At the HSEsol level, CsO₃I (space group R3m) shows a calculated band-gap energy of 4.46 eV. As measured, CsO3I (R3m) has a band gap of 4.2 eV (powder).
At the HSE06 hybrid DFT level, Cs2LiAlCl6 (space group Fm-3m) (at 1 GPa) shows a calculated band-gap energy of 5.45 eV.
According to HSE12s, zirconium monosulfide (space group P4/nmm) ((110) plane strained biaxially by -0.8%) has a calculated band-gap energy of 0.00 eV. Measurements on unstrained ZrS (NaCl type, Fm-3m) find a band gap of 0 eV (a metal, no gap).
According to DFT-LDA, SnGeMoSiO₆ (space group R3) has a calculated band-gap energy of 0.00 eV.
According to HSE06 hybrid DFT, Al₃Cu₂Pd (space group P4/mmm) has a calculated band-gap energy of 0.00 eV.
According to HSE06 hybrid DFT, SrZnO2 (space group Cmcm) has a calculated band-gap energy of 3.77 eV. When SrZnO2 (Pnma) is measured, the band gap is 3.95 eV (nanostructure, optical absorption edge).
According to HSE06 hybrid DFT, PbSn5S6 (space group C2/m) has a calculated band-gap energy of 0.00 eV.
According to HISS, GaNi₂Ta (space group P4/mmm) (keeping the VNi₂Ga lattice) has a calculated band-gap energy of 0.00 eV.
At the DD-RSH-CAM level, GaYSc₆O₁₂ (space group R3̄) shows a calculated band-gap energy of 7.50 eV.
According to HSE06 hybrid DFT, WTi₂Zr (space group P4/mmm) has a calculated band-gap energy of 0.00 eV.
According to M11, NiSrF₆ (space group R3̄m) has a calculated band-gap energy of 9.74 eV.
According to QSGW, Pb₄SeTe₃ (space group Cmmm) has a calculated band-gap energy of 0.69 eV.
According to DFT-LDA, Ni2In-type AlZr₂ has a calculated band-gap energy of 0.00 eV. Experiment gives AlZr2 (phase not stated) a band gap of 0 eV (metallic, no gap).
According to rSCAN, Ga2AlN3 (space group P3m1) (at 10 GPa) has a calculated band-gap energy of 3.29 eV. Experimentally, Ga2AlN3 (alloy, P63mc) has a band gap of 4.09 eV (film, photoluminescence peak).
At the optB86b-vdW level, Sn₂Ge₃ (space group R3m) shows a calculated band-gap energy of 0.00 eV.
At the DFT-LDA level, In2Al3P4As (space group R3m) shows a calculated band-gap energy of 0.58 eV.